The (11-20) facet of SmTlSe2 [R-3m] (4.2 Å slab) was studied in mBEEF (remark: doubtful: it includes the strain energy of another functional's geometry), where its E_surf equals 0.37 J/m2.

Experimentally, RbIO3 (R3m) has a band gap of 4.0 eV (powder). Within HISS+SOC, RbIO3 (rubidium iodate) [Pmn21] is found to have a computed VBM–CBM gap of 4.59 eV.

TaNb2Mo3 [Amm2] was studied in PET-OMAD-S (machine-learned potential), where its incompressibility equals 206 GPa.

A selenium atom occupying a sulfur lattice site (Se_S) (site 2 of 3) in Ag2GeSbS4 [Pmn21] (1/16 substitution) was studied in PBEsol (remark: doubtful: it relaxed to a cell whose proportions differ from the given one's by over 8%), where its substitutional energy equals 0.14 eV.

Within r2SCAN, a vanadium atom occupying a tantalum lattice site in Sr3Ta2O7 [I4/mmm] (1/4 substitution) is found to have a mean density of states in a window of roughly ±0.4 eV centred on EF of 0.148 states/eV per atom, a spin polarization around the Fermi energy of -18.26 %, a total magnetic moment per cell of 2.782 μB and a maximum atom-resolved spin moment of 2.018 μB.

A gold atom occupying an iridium lattice site (Au_Ir) in TiFe2Ir [F-43m] (1/8 substitution) was studied in PBEsol, where its mean density of states in a window of roughly ±0.4 eV centred on EF equals 0.628 states/eV per atom, its spin polarization around the Fermi energy equals -25.11 %, its total magnetic moment per cell equals 37.6 μB and its maximum atom-resolved spin moment equals 2.878 μB.

Within r2SCAN, Ba5SbP2 [Fmmm] is found to have a cell parameter a of 12.58 angstrom, a b-axis lattice constant of 12.58 angstrom and a c of 15.41 angstrom.

The (010) surface of Ag3Cd2BiO6 [C2/m] (15.2 Å film) was studied in HSE06 (remark: doubtful: this k-mesh is coarse for a metal), where its EA equals 4.77 eV.